Simulation summary

* AlCo3Si5 (C2/c, monoclinic), pH: 7: a Pourbaix diagram (r2SCAN, with tabulated energies of ions and oxides) aqueous decomposition free energy ΔG_pbx at 1.23 V and pH 7 6.47 eV/atom, dissolved plus gaseous atom fraction on an O- and H-free basis (pH = 7, E = 1.23 V) 44 %, V(O-containing solid products)/V(parent) at pH 7, E = 1.23 V 1.5
* Ti5Si3C (P6_3/mcm, hexagonal), pH: 7: a Pourbaix diagram (r2SCAN, with tabulated energies of ions and oxides) aqueous decomposition free energy ΔG_pbx at 1.23 V and pH 7 7.74 eV/atom, dissolved plus gaseous atom fraction on an O- and H-free basis (pH = 7, E = 1.23 V) 44 %, V(O-containing solid products)/V(parent) at pH 7, E = 1.23 V 1.3